{"compound": "2H-WS2", "space_group": "P63/mmc", "method": "PET-OMAD-S+D3(BJ) (machine-learned potential)", "cell volume per atom [Å^3/atom]": 16.5, "experiment": "volume 17.68 Å³/atom (diffraction)"}
{"compound": "KRbLaSbSe4", "space_group": "P2/m, No. 10", "method": "GGA-PBEsol", "remark": "without LO-TO splitting", "highest-frequency Γ mode without LO–TO splitting [cm⁻¹]": 175}
{"compound": "Sc2InAlN4", "space_group": "Cmmm, No. 65", "method": "GGA-PBEsol", "cell volume per atom [Å^3/atom]": 10.8}
{"compound": "FePd2Cu", "space_group": "P4/mmm, No. 123", "system": "-0.75% uniaxial strain along [001]", "method": "EAM (force field)", "minimum optical phonon frequency ω_min at the Γ point (imaginary modes negative) [cm⁻¹]": 102.7}
{"compound": "ScPdP", "space_group": "F-43m", "method": "WC", "computed direct gap Eg,dir [eV]": 1.118}
{"compound": "GaNbO4 (gallium niobate)", "space_group": "P21212, No. 18", "method": "HSE", "computed direct gap Eg,dir [eV]": 3.866}
{"compound": "gamma-magnesium orthogermanate", "system": "+1% biaxial strain in the (001) plane", "method": "rigid-ion Morse (force field)", "cell volume per atom [Å^3/atom]": 10.5, "experiment": "unstrained Mg2GeO4 (Fd-3m): volume 10.01 Å³/atom (diffraction)"}
{"compound": "KLaSe2", "space_group": "P-3m1", "method": "GGA-PBEsol", "remark": "without LO-TO splitting", "highest-frequency Γ mode without LO–TO splitting [cm⁻¹]": 176}
{"compound": "MnRhBi", "space_group": "F-43m, No. 216", "method": "mBEEF", "computed energy band gap [eV]": 0.00}
{"compound": "Ge2S3Te", "space_group": "Pmn21, No. 31", "method": "LDA", "density of states within about 0.4 eV of the Fermi energy [states/eV per atom]": 0.266}
{"compound": "Ag2ScGaSSe3", "space_group": "P1, No. 1", "method": "HSE", "remark": "doubtful", "hole effective mass (harmonic mean over directions) [m₀]": 1.029}
{"compound": "Ga3BN2P2", "space_group": "P-4m2, No. 115", "method": "GGA-PBEsol", "GH [GPa]": 91.89, "E_VRH [GPa]": 227.8, "C11 [GPa]": 288.4, "C12 [GPa]": 45.64, "C13 [GPa]": 104.3}
{"compound": "Mg2Sc3TiC2Sn2", "space_group": "Fmmm, No. 69", "method": "SevenNet-0 (machine-learned potential)", "ΔEf [eV/atom]": -0.61}
{"compound": "TiNbAu", "space_group": "P4/nmm", "system": "at 16 GPa", "method": "r2SCAN+SOC", "computed energy band gap [eV]": 0.00}
{"compound": "Rh5Sn3", "space_group": "Cmmm, No. 65", "method": "HSE", "cell volume per atom [Å^3/atom]": 15.8}
{"compound": "HfZr2Ru3Fe3Si3", "space_group": "Imm2, No. 44", "method": "r²SCAN", "computed energy band gap [eV]": 0.60}
{"compound": "Ca4PBiBrCl", "space_group": "P2/m, No. 10", "method": "MS-B86bl", "ΔEf [eV/atom]": -1.43}
{"compound": "GeSi4", "space_group": "C2/m, No. 12", "method": "GGA-PBEsol", "minimum optical phonon frequency ω_min at the Γ point (imaginary modes negative) [cm⁻¹]": 90.50, "Tr(κL)/3 at room temperature [W/mK]": 46.20, "orientation-averaged phonon thermal conductivity at room temperature for isotopically pure material [W/mK]": 50.48, "experiment": "Si0.8Ge0.2 (alloy, Fd-3m): thermal conductivity 9 W/(m K) (298 K, bulk alloy, approximate)"}
{"compound": "Ca2CdP2", "space_group": "P3m1", "method": "GGA-PBEsol", "remark": "without LO-TO splitting", "highest-frequency Γ mode without LO–TO splitting [cm⁻¹]": 317}
{"compound": "NaMg2AlS4", "space_group": "I-42m", "method": "r2SCAN+D4", "ΔEf [eV/atom]": -1.57}
{"compound": "MoCr8", "space_group": "I4/mmm, No. 139", "method": "GGA-PBEsol", "C33 [GPa]": 513.6, "C44 [GPa]": 102.7, "Poisson's ratio (Voigt–Reuss–Hill average)": 0.301, "longitudinal sound speed in the polycrystalline material [km s⁻¹]": 7.446, "transverse wave speed cT in a polycrystalline solid [km s⁻¹]": 3.976, "Debye characteristic temperature from elastic data [K]": 583.1}
{"compound": "Rb3K3Hg3Te2Se", "space_group": "Imm2", "method": "PBEsol+D3", "remark": "doubtful: it includes the strain energy of another functional's geometry", "enthalpy of mixing ΔH_mix from the F-43m end members RbKHgTe and RbKHgSe [meV/atom]": -2.884}
{"compound": "Mg2Hg2SSe3", "space_group": "P3m1, No. 156", "method": "GGA-PBEsol", "electron effective mass m* [m₀]": 0.06}
{"compound": "W3Rh5", "space_group": "Amm2, No. 38", "method": "GGA-PBEsol", "minimum optical phonon frequency ω_min at the Γ point (imaginary modes negative) [cm⁻¹]": 101.2}